Calculated properties

At the DFT-r2SCAN level, O3-NaRhO2 ((0001) in-plane biaxial strain of +3%) shows a calculated smallest direct gap of 1.825 eV. In experiments on unstrained NaRhO2 (R-3m), the band gap is 1.8 eV (298 K, UV-vis diffuse reflectance).
According to SevenNet-l3i5 (machine-learned potential), Mn2SSe in C222, #21 (remark: doubtful) has a bulk modulus K of 63 GPa.